Calculated properties

LDA predicts that Al2Co [No. 164] (no spin) has an a of 2.739 Å, a c lattice constant of 6.004 Å, a theoretical density of 4.807 g/cm3 and an average nearest-neighbor distance of 2.400 Å.

PBE gives β-lutetium pyrosilicate (remark: doubtful) an a of 6.808 Å, a unit-cell parameter b of 8.929 Å and a mean distance d_avg of the 6 nearest atoms from the Lu site of 2.245 Å. As measured, Lu2Si2O7 (C2/m) has a = 6.762, b = 8.835, c = 4.711 Å (293 K, X-ray diffraction, on the paper's own axes).